{"formula": "cubic CsPbCl₃", "case": "+0.8% biaxial strain parallel to (001)", "xc": "PBE", "remark": "without LO-TO splitting", "highest-frequency Γ mode without LO–TO splitting [cm-1]": 120}
{"formula": "ordered AlP₀.₅Sb₀.₅", "sg": "R3m, no. 160", "xc": "PBE+D3", "remark": "without LO-TO splitting", "highest-frequency Γ mode without LO–TO splitting [cm-1]": 412}
{"formula": "Al₃NPAs", "sg": "P3m1, no. 156", "xc": "MACE-MPA-0 (machine-learned potential)", "remark": "without LO-TO splitting", "highest-frequency Γ mode without LO–TO splitting [cm-1]": 616}
{"formula": "HfSiC₂", "sg": "P3m1, no. 156", "xc": "PET-OMat-S (machine-learned potential)", "remark": "without LO-TO splitting", "highest-frequency Γ mode without LO–TO splitting [cm-1]": 822}
{"formula": "Ti-Mo-Pt compound Ti₂MoPt", "sg": "Fm-3m, no. 225", "xc": "EAM (force field)", "remark": "without LO-TO splitting", "highest-frequency Γ mode without LO–TO splitting [cm-1]": 230}
{"formula": "t-ZrO₂", "xc": "PBE", "remark": "without LO-TO splitting", "highest-frequency Γ mode without LO–TO splitting [cm-1]": 626, "expt.": "highest zone-centre phonon 648 cm⁻¹ (tetragonal, powder, Raman spectroscopy)"}
{"formula": "chromium tantalum carbide CrTaC₂", "sg": "R-3m, no. 166", "xc": "SevenNet-0 (machine-learned potential)", "remark": "without LO-TO splitting", "highest-frequency Γ mode without LO–TO splitting [cm-1]": 659}
{"formula": "Sr₆CN₂Se", "sg": "P4/mmm, no. 123", "xc": "PBE", "remark": "without LO-TO splitting", "highest-frequency Γ mode without LO–TO splitting [cm-1]": 437}
{"formula": "ZrGeO4", "sg": "P4/mmm", "xc": "rigid-ion Morse (force field)", "remark": "without LO-TO splitting", "highest-frequency Γ mode without LO–TO splitting [cm-1]": 958, "expt.": "ZrGeO4 (I41/a): highest zone-centre phonon 802 cm⁻¹ (powder, Raman spectroscopy)"}
{"formula": "Si-III", "case": "at 4.5 GPa", "xc": "r2SCAN", "remark": "without LO-TO splitting", "highest-frequency Γ mode without LO–TO splitting [cm-1]": 494, "expt.": "Si (diamond cubic, Fd-3m) at ambient pressure: highest zone-centre phonon 520 cm⁻¹ (single crystal, micro-Raman)"}
{"formula": "ordered LiCl₀.₅I₀.₅", "sg": "P3m1, no. 156", "xc": "PBEsol", "remark": "without LO-TO splitting", "highest-frequency Γ mode without LO–TO splitting [cm-1]": 391}
{"formula": "α-Mg₃Sb₂", "case": "-0.5% biaxial strain parallel to (11-20)", "xc": "PBEsol", "remark": "without LO-TO splitting", "highest-frequency Γ mode without LO–TO splitting [cm-1]": 247}
{"formula": "Cd2SeTe", "sg": "R3m", "case": "+2.4% biaxial strain in the (0001) plane", "xc": "PBE", "remark": "without LO-TO splitting", "highest-frequency Γ mode without LO–TO splitting [cm-1]": 161}
{"formula": "potassium magnesium phosphide KMgP", "sg": "P4/nmm, no. 129", "xc": "PBEsol", "remark": "without LO-TO splitting", "highest-frequency Γ mode without LO–TO splitting [cm-1]": 342}
{"formula": "2H-SiC", "sg": "P63mc", "case": "-1.5% uniaxial strain along [11-20]", "xc": "GFN1-xTB (tight binding)", "remark": "without LO-TO splitting", "highest-frequency Γ mode without LO–TO splitting [cm-1]": 716, "expt.": "unstrained SiC (3-layer polytype, F-43m): highest zone-centre phonon 795 cm⁻¹ (Raman)"}
{"formula": "trigonal Se", "case": "-1.2% biaxial strain parallel to (0001)", "xc": "r²SCAN+rVV10", "remark": "without LO-TO splitting", "highest-frequency Γ mode without LO–TO splitting [cm-1]": 226, "expt.": "unstrained Se (trigonal selenium, P3121): highest zone-centre phonon 237 cm⁻¹ (single crystal, A1, Raman)"}
{"formula": "WZ GaAs", "case": "+1.5% (0001) biaxial strain, out-of-plane dimension fixed", "xc": "PBEsol", "remark": "without LO-TO splitting", "highest-frequency Γ mode without LO–TO splitting [cm-1]": 259, "expt.": "GaAs (P63mc): highest zone-centre phonon 267 cm⁻¹ (nanostructure, Raman scattering at room temperature)"}
{"formula": "barium zirconium titanium oxide Ba₂ZrTiO₆", "sg": "P4mm, no. 99", "xc": "PBE", "remark": "without LO-TO splitting", "highest-frequency Γ mode without LO–TO splitting [cm-1]": 726}
{"formula": "MgZnSe2", "sg": "P-4m2", "case": "+0.5% biaxial strain in the (100) plane", "xc": "PET-MAD-S 1.6 (machine-learned potential)", "remark": "without LO-TO splitting", "highest-frequency Γ mode without LO–TO splitting [cm-1]": 306}
{"formula": "indium silver oxide InAg₇O₄", "sg": "P2/m, no. 10", "xc": "MACE-MPA-0 (machine-learned potential)", "remark": "without LO-TO splitting", "highest-frequency Γ mode without LO–TO splitting [cm-1]": 496}
{"formula": "WPCl", "case": "sheet, +4% biaxial strain in its plane", "xc": "PBE", "remark": "without LO-TO splitting", "highest-frequency Γ mode without LO–TO splitting [cm-1]": 347}
{"formula": "SnGeBi₂Te₅", "sg": "Cm, no. 8", "xc": "PET-MAD-S 1.6 (machine-learned potential)", "remark": "without LO-TO splitting", "highest-frequency Γ mode without LO–TO splitting [cm-1]": 140}
{"formula": "PbZrO2Se", "sg": "P4/mmm", "case": "at 10 GPa", "xc": "PBEsol", "remark": "without LO-TO splitting", "highest-frequency Γ mode without LO–TO splitting [cm-1]": 503}
{"formula": "rutile SnO₂", "sg": "P4₂/mnm, no. 136", "case": "+2.4% biaxial strain parallel to (110)", "xc": "rigid-ion Morse (force field)", "remark": "without LO-TO splitting", "highest-frequency Γ mode without LO–TO splitting [cm-1]": 824, "expt.": "unstrained SnO2 (rutile, P42/mnm): highest zone-centre phonon 776 cm⁻¹ (B2g Raman)"}
{"formula": "B₂Te₅", "sg": "I4/m, no. 87", "xc": "PET-OMat-S (machine-learned potential)", "remark": "without LO-TO splitting", "highest-frequency Γ mode without LO–TO splitting [cm-1]": 624}
{"formula": "SrCaV2O6", "sg": "P4/mmm", "xc": "SevenNet-0 (machine-learned potential)", "remark": "without LO-TO splitting", "highest-frequency Γ mode without LO–TO splitting [cm-1]": 563}
{"formula": "Na₄B₂O₅", "sg": "C2/c, no. 15", "xc": "PBE", "remark": "without LO-TO splitting", "highest-frequency Γ mode without LO–TO splitting [cm-1]": 1331}
{"formula": "rock-salt SrSe", "xc": "PBEsol", "remark": "without LO-TO splitting", "highest-frequency Γ mode without LO–TO splitting [cm-1]": 137, "expt.": "zone-centre TO phonon 141 cm⁻¹"}
{"formula": "aluminum indium nitride Al₂InN₃", "sg": "Cmc2₁, no. 36", "case": "+3% (001) biaxial strain, out-of-plane dimension fixed", "xc": "PBE", "remark": "without LO-TO splitting", "highest-frequency Γ mode without LO–TO splitting [cm-1]": 643}
{"formula": "NaMgGa8", "sg": "C2/m", "xc": "PET-MAD-S 1.6 (machine-learned potential)", "remark": "without LO-TO splitting", "highest-frequency Γ mode without LO–TO splitting [cm-1]": 254}
{"formula": "TaP", "sg": "P-6m2", "case": "on the lattice of MoP", "xc": "vdW-DF-C09", "remark": "without LO-TO splitting", "highest-frequency Γ mode without LO–TO splitting [cm-1]": 420, "expt.": "unstrained TaP (I41md): highest zone-centre phonon 411 cm⁻¹ (single crystal, Raman at room temperature)"}
{"formula": "B1 AlN", "xc": "PBEsol+D3", "remark": "without LO-TO splitting", "highest-frequency Γ mode without LO–TO splitting [cm-1]": 489, "expt.": "AlN (F-43m): highest zone-centre phonon 646 cm⁻¹ (film, infrared spectroscopic ellipsometry)"}